DFT results

ordered GaP0.5Sb0.5 in Pmc21, no. 26 was studied in PET-MAD-S 1.6 (machine-learned potential), where its ΔEf equals -0.31 eV/atom. Within rVV10, BiInTe3 in R3m, no. 160 is found to have a ΔEf of -0.22 eV/atom. Cu2IrAl3 in P4/mmm, no. 123 was studied in DFT (r2SCAN), where its ΔEf equals -0.49 eV/atom. Within MACE-MPA-0 (machine-learned potential), Sc6MnTeSe in P-62m, no. 189 is found to have a ΔEf of -0.68 eV/atom. Within hybrid DFT (HSE06), Ba3SnO5 in P-43m, no. 215 is found to have a ΔEf of -2.37 eV/atom. CuSn2 in Fm-3m, no. 225 was studied in DFT (PBEsol), where its ΔEf equals -0.01 eV/atom. MnNi2Al4 in R-3m, no. 166 was studied in DFT (LDA) (remark: doubtful: it includes the strain energy of another functional's geometry), where its ΔEf equals -0.50 eV/atom. Within DFT (PBEsol), Ga3AlBSb5 in R3m, no. 160 is found to have a ΔEf of 0.08 eV/atom. Cu3AsS3Se in Aem2, no. 39 was studied in DFT (PBEsol), where its ΔEf equals -0.21 eV/atom. Ga6As3Sb2Bi in C2/m, no. 12 was studied in SevenNet-0 (machine-learned potential), where its ΔEf equals -0.04 eV/atom. Within hybrid DFT (HSE06), Ga4AsSb3 in I-42m is found to have a ΔEf of -0.29 eV/atom. Ta3Nb2Pt in Cmmm was studied in LAK (remark: doubtful: it includes the strain energy of another functional's geometry), where its ΔEf equals -0.25 eV/atom. Within TM, Pb2Hg3S4Se in R3m, no. 160 (remark: doubtful: it includes the strain energy of another functional's geometry) is found to have a ΔEf of -0.18 eV/atom. In the lab, SrPbO3 (Pnma) shows a formation enthalpy of -949.4 kJ/mol (powder, 298.15 K, isoperibol solution calorimetry in 6M HCl). Within SevenNet-0 (machine-learned potential), strontium plumbate (SrPbO3) in I4/mcm, no. 140 is found to have a ΔEf of -1.74 eV/atom. Ag4In3SbO4S4 in I4mm, no. 107 was studied in DFT (r2SCAN), where its ΔEf equals -0.71 eV/atom. Within DFT (r2SCAN), CuAlF4 in P-43m, no. 215 is found to have a ΔEf of -2.75 eV/atom. Within PET-OMat-S (machine-learned potential), ordered CdS0.5Se0.25Te0.25 in R3m, no. 160 is found to have a ΔEf of -0.42 eV/atom. Cu5Hg2Al in I4/mmm, no. 139 was studied in DFT (PBEsol), where its ΔEf equals -0.01 eV/atom. As measured, IrS2 (Pnma) has a formation enthalpy of -33 kcal/mol (298 K). Within SCAN, iridium disulfide (IrS2) in P42/mnm, no. 136 is found to have a ΔEf of -0.27 eV/atom. NaVF3 in Imma, no. 74 was studied in N12, where its ΔEf equals -2.61 eV/atom. Within optPBE-vdW, Sc4RuPd2Zn in R-3m, no. 166 is found to have a ΔEf of -0.73 eV/atom. Within HSE06+D3(BJ), V3S4Se2 in P3m1 is found to have a ΔEf of -1.02 eV/atom. Within WC, ordered SnS0.25Se0.25Te0.5 in C2/m, no. 12 (remark: doubtful: it includes the strain energy of another functional's geometry) is found to have a ΔEf of -0.35 eV/atom. Al4NAsSb2 in P3m1, no. 156 was studied in OFR2 (remark: doubtful: it includes the strain energy of another functional's geometry), where its ΔEf equals -0.19 eV/atom.